## YSbS (I4/mmm), (110) surface
r²SCAN+rVV10 results
IP: 4.2 eV

## NaCl-type SrO
r²SCAN results
ρ<sub>calc</sub>: 5.01 g/cm^3
cohesive energy per atom: 5.29 eV per atom
experiment: density = 4.9 g/cm³, cohesive energy = 240 kcal/mol

## Pb<sub>3</sub>AgSe<sub>4</sub> (I4/mcm)
r²SCAN+rVV10 results
net magnetization: 0.0 μ_B/atom

## Ni<sub>2</sub>MgSb (110) surface (Fm-3m)
learned potential, on a structure that it relaxed and DFT didn't results
MLIP adsorption energy E<sub>ads</sub> of O at the MLIP-relaxed geometry: -0.85 eV

## double perovskite NbAlSr<sub>2</sub>O<sub>6</sub>, neutral vacancy on the oxygen sublattice (V<sub>O</sub>), oxygen-rich environment
GGA-PBEsol results
defect formation energy: 6.5 eV

## VK<sub>3</sub>O<sub>4</sub> (Pnma)
r²SCAN results
net magnetization: 0.0 μ_B/atom

## C40 MoSi<sub>2</sub>
LDA results
atomic volume: 13 Å³/atom
experiment: MoSi2 (I4/mmm): volume = 13.42 Å³/atom (diffraction)

## layer of wurtzite-phase GaN 16 micrometres thick containing 4 × 10¹⁵ dopants per cubic centimetre
VASP (mBJ) results
breakdown voltage: 2980 V

## HgAu<sub>2</sub>Zr (111) surface (Fm-3m), alternate slab termination
r²SCAN results
E<sub>surf</sub>: 1.2 J m⁻²

## palladium deposited on the (100) surface of rhodium at 425 K and 0.5 monolayers per second
PBE barriers and bonds in kinetic Monte Carlo results
log10(island count per cm2): 12.73
uncovered fraction of the seed surface after depositing 1 ML: 16.7 %

## crystal of GeO<sub>2</sub> with aluminum doping of 10^15.2 per cm³, thermally annealed at 950 °C following 950 °C growth at anion share 1 under hydrogen at 10^−1 bar
VASP (PBEsol) results
remark: hydrogen from H2 or its compound with the anion, whichever gives it the lower chemical potential
E<sub>F</sub> at room temperature: 0.263 eV
acceptor level E<sub>A</sub>: 0.112 eV
supersaturation expressed as a chemical potential difference: -2.10 eV

## AlTcGe (C2/c)
r²SCAN results
net magnetization: 0.0 μ_B/atom

## Pd(100)|MgO|NiO|MgO at −0.5% strain
VASP (PBE+U) results
work function W: 3.39 eV
ordering energy: 80.0 meV
W<sub>sep</sub>: 0.669 J m⁻²

## Si(111) with mixed F/H/OLi termination (1/3 ML each) under +3% strain
Our DFT code (LDA) results
surface grafting energy: -0.889 eV per site
E<sub>vac</sub> − E<sub>VBM</sub>: 3.71 eV

## ZrSi2 (Cmcm)
r²SCAN results
ΔH<sub>f</sub>: -0.7 eV per atom
experiment: formation enthalpy = -159.5 kJ/mol (orthorhombic)

## LaB<sub>4</sub>N<sub>5</sub> (10-2) surface (P2<sub>1</sub>)
r²SCAN+rVV10 results
IP: 3.6 eV